Simulation summary

inverse spinel magnesium ferrite (#74) was studied in r2SCAN+D3 (remark: D3 may have made this false), where its Fe spin magnetic moment ms equals 3.79 μ_B. In the lab, MgFe2O4 (spinel, Fd-3m) shows an ordered moment of 3.89 μB (for Fe, Fe3+ on tetrahedral A site, 14 mol% Mg on A sites, neutron diffraction). D8₈ Mn5Si3 (using the r²SCAN-relaxed structure) was studied in RPA, where its atomisation energy per atom equals 3.52 eV per atom. Tl2S (R3) was studied in rev-vdW-DF2, where its unit-cell parameter a equals 12.386 Å and its cell parameter along the c axis equals 18.264 Å. In experiments on it, a = 12.12, c = 18.175 Å (X-ray diffraction). CePt (#63) was studied in RPBE, where its enthalpy of formation equals -1.10 eV per atom. Measurements on it find a formation enthalpy of -207.6 kJ/mol (298 K, high temperature calorimetry).